Simulation summary

Li2O (Fm-3m, no. 225), at a pressure of 9 GPa by LDA => volume 7.3 Å³ per atom; vs measured: Li2O (Fm-3m) at ambient pressure: volume 8.23 Å³/atom (diffraction)
B2 AuLu (Pm-3m, no. 221) by PET-OMAD-S (machine-learned potential) => volume 21.2 Å³ per atom; vs measured: volume 21.35 Å³/atom (diffraction)